First-principles data

Q: What does PET-OMat-S (machine-learned potential) give for VPt in No. 123 (ε_[001] = -2%, uniaxial)?
A: The volume is 14.1 Å³/atom.
In experiments on unstrained VPt (P4/mmm), the volume is 14.08 Å³/atom (diffraction).

Q: What does DFT-HSE06 give for TaZrMo2P4 in No. 25?
A: The volume is 15.4 Å³/atom.

Q: What does DFT-HSE06 give for BaZn3Ga in No. 107?
A: The density of states within about 0.4 eV of the Fermi level is 0.472 states/eV per atom.

Q: What does DFT-r2SCAN give for Ca2PdNiZn in No. 44 (under 5 GPa pressure)?
A: The lattice constant a is 4.117 Å, the lattice constant b is 8.469 Å, the lattice constant c is 5.394 Å, the density is 5.486 g/cm³, the mean distance to the nearest neighbour is 2.626 Å and the shortest distance from Pd to its first shell of neighbours is 2.567 Å.

Q: What does MS-B86bl give for La4Cu3Ge in Pmm2 (+1.6% biaxial strain in the (001) plane)?
A: The theoretical band gap is 0.00 eV.

Q: What does DFT-r2SCAN give for In6AlAs6Sb in R3m (at 4 GPa)?
A: The lowest optical phonon at the zone centre (negative if imaginary) is 22.42 cm⁻¹.

Task: estimate the DFT-PBEsol result for LiBiH6 in No. 149.
Answer: volume 10.0 Å³/atom

Q: What does DFT-r2SCAN give for K3RbSn2As4 in Cm?
A: The highest zone-centre vibration of the computed cell is 233.4 cm⁻¹.

Q: What does DFT-r2SCAN give for MgNb2S6 in C2/m?
A: The volume is 26.0 Å³/atom.

Task: estimate the PET-OMat-S (machine-learned potential) result for ZnCd5O6 in No. 155.
Answer: highest zone-centre vibration of the computed cell 465.9 cm⁻¹

Q: What does DFT-HSE06 give for Cu2TlAlTe4 in I-42m?
A: The theoretical band gap is 0.36 eV.

Q: What does DFT (LDA) give for ordered Cs0.5K0.5Br in No. 225?
A: The lowest optical phonon at the zone centre (negative if imaginary) is 78.29 cm⁻¹, the mean electronic relative permittivity is 3.266, the long-wavelength refractive index (mean over directions) is 1.807 and the birefringence (extraordinary less ordinary index) is 0.000.